{"compound": "B3PSb2", "space_group": "P3m1, No. 156", "system": "-1% equibiaxial strain in (0001)", "method": "r²SCAN", "V/N [Å3/atom]": 16}
{"compound": "MgSn3O4", "space_group": "P4mm, No. 99", "method": "PBE+D3(BJ)", "V/N [Å3/atom]": 17}
{"compound": "TiSi3O8", "space_group": "P3m1", "method": "SevenNet-l3i5 (machine-learned potential)", "V/N [Å3/atom]": 19}
{"compound": "InGaPSb", "space_group": "Pmm2", "method": "rev-vdW-DF2", "V/N [Å3/atom]": 28}
{"compound": "rock-salt NaBr", "space_group": "Fm-3m", "system": "at 3 GPa", "method": "RPBE", "V/N [Å3/atom]": 26, "expt.": "NaBr (Fm-3m) at ambient pressure: volume = 26.65 Å³/atom (305 K, diffraction)"}
{"compound": "cubic gallium arsenide", "system": "-1.5% equibiaxial strain in (001)", "method": "GGA-PBE", "V/N [Å3/atom]": 23, "expt.": "unstrained GaAs (F-43m): volume = 22.59 Å³/atom (diffraction)"}
{"compound": "L21 CrRu2Si", "method": "GGA-PBE", "remark": "not the ground state", "V/N [Å3/atom]": 13}
{"compound": "orthorhombic ruthenium diboride", "system": "uniaxial strain ε = -2.4% along [100]", "method": "r²SCAN", "V/N [Å3/atom]": 9, "expt.": "unstrained RuB2 (Pmmn): volume = 8.97 Å³/atom (diffraction)"}
{"compound": "3R-copper indium oxide", "system": "+1% equibiaxial strain in (10-10)", "method": "PET-OMat-S (machine-learned potential)", "V/N [Å3/atom]": 14, "expt.": "unstrained CuInO2 (R-3m): volume = 13.60 Å³/atom (diffraction)"}
{"compound": "HfWN2", "space_group": "P-6m2", "system": "-1.5% uniaxial strain along [1-100]", "method": "r²SCAN", "V/N [Å3/atom]": 11}
{"compound": "Ga4PAs3", "space_group": "P3m1, No. 156", "system": "4.5 GPa", "method": "GGA-PBE", "V/N [Å3/atom]": 22}
{"compound": "AsVTe4", "space_group": "Cmmm, No. 65", "system": "0.5 GPa", "method": "MACE-MPA-0 (machine-learned potential)", "V/N [Å3/atom]": 29}
{"compound": "La2ScLuO6", "space_group": "P3m1, No. 156", "method": "GGA-PBE", "V/N [Å3/atom]": 15}
{"compound": "ZnIr", "space_group": "Pm-3m, No. 221", "method": "PET-OMat-S (machine-learned potential)", "V/N [Å3/atom]": 14}
{"compound": "Ru2CuNi", "space_group": "Pmmm, No. 47", "system": "+3% equibiaxial strain in (001)", "method": "GGA-PBEsol", "V/N [Å3/atom]": 13}
{"compound": "ZrTlAlAs2", "space_group": "P-4m2, No. 115", "method": "PET-OMat-S (machine-learned potential)", "V/N [Å3/atom]": 28}
{"compound": "rock-salt ScN", "space_group": "Fm-3m", "system": "-1% biaxial strain in the (001) plane", "method": "PET-OMat-S (machine-learned potential)", "V/N [Å3/atom]": 11, "expt.": "unstrained ScN (Fm-3m): volume = 11.46 Å³/atom (diffraction)"}
{"compound": "SRO", "space_group": "C2/m, No. 12", "system": "+1% equibiaxial strain in (100)", "method": "GGA-PBE", "V/N [Å3/atom]": 13, "expt.": "unstrained SrRuO3 (Pnma): volume = 12.08 Å³/atom (diffraction)"}
{"compound": "gallium phosphide", "space_group": "P63/mmc, No. 194", "method": "PBE+D4", "V/N [Å3/atom]": 17, "expt.": "GaP (F-43m): volume = 20.24 Å³/atom (diffraction)"}
{"compound": "TiCoNiSi6", "space_group": "P3m1, No. 156", "system": "uniaxial strain ε = +1% along [1-100]", "method": "AM05", "V/N [Å3/atom]": 14}
{"compound": "Sn2Ge5Si", "space_group": "P3m1, No. 156", "system": "-1.6% equibiaxial strain in (0001)", "method": "GGA-PBEsol", "V/N [Å3/atom]": 25}
{"compound": "SrHfSb6", "space_group": "Cm", "method": "GGA-PBE", "V/N [Å3/atom]": 29}
{"compound": "19H-SiC", "space_group": "P3m1", "system": "-1.2% biaxial strain in the (0001) plane", "method": "GGA-PBE", "V/N [Å3/atom]": 10, "expt.": "unstrained SiC (P3m1): volume = 10.34 Å³/atom (diffraction)"}
{"compound": "NaLiMg2F6", "space_group": "Amm2, No. 38", "system": "5 GPa", "method": "GGA-PBEsol", "V/N [Å3/atom]": 10}
{"compound": "cubic perovskite AlBiO3", "space_group": "Pm-3m", "system": "at 10 GPa", "method": "PET-OMat-S+D3(BJ) (machine-learned potential)", "V/N [Å3/atom]": 10}
{"compound": "Ti7C3N4", "space_group": "I4mm, No. 107", "system": "1.5 GPa", "method": "GGA-PBEsol", "V/N [Å3/atom]": 10}
{"compound": "Ba3ZrSn2O9", "space_group": "P4/mmm", "method": "rigid-ion Morse (force field)", "V/N [Å3/atom]": 14}
{"compound": "La2NiZnO6", "space_group": "R-3, No. 148", "system": "uniaxial strain ε = -1.5% along [0001]", "method": "DFT-LDA", "V/N [Å3/atom]": 11}
{"compound": "Hf5Nb3C8", "space_group": "P4/mmm", "method": "GGA-PBEsol", "V/N [Å3/atom]": 12}
{"compound": "PbMg2SeTe2", "space_group": "Imm2", "system": "-1% uniaxial strain along [010]", "method": "SevenNet-l3i5 (machine-learned potential)", "V/N [Å3/atom]": 36}
{"compound": "Pt6Ge2Si", "space_group": "P-62m, No. 189", "system": "uniaxial strain ε = -1% along [1-100]", "method": "GGA-PBE", "V/N [Å3/atom]": 16}
{"compound": "ZrPtCo2Si4", "space_group": "Pm, No. 6", "system": "8 GPa", "method": "GGA-PBE", "V/N [Å3/atom]": 13}